Simulation summary

Calculations on Hf2ZrTiSe8 (No. 156) with rVV10 (remark: doubtful: the gap is so narrow that the bands may be crossed or inverted) yield a computed lowest direct bandgap of 0.199 eV. Calculations on NaCaAsO4 (I-4) with PET-OMat-S+D3(BJ) (machine-learned potential) yield an atomic volume of 18 Å^3/atom. Experiment gives NaCaAsO4 (Pnma) a volume of 14.32 Å³/atom (173 K, diffraction). Calculations on GaAl2As2Sb (No. 119) with mBJ yield a directionally averaged hole effective mass (harmonic mean) of 0.242 m_e. With PET-MAD-S 1.6 (machine-learned potential), we obtain for NbW2C (No. 63) a bulk modulus B of 259 GPa.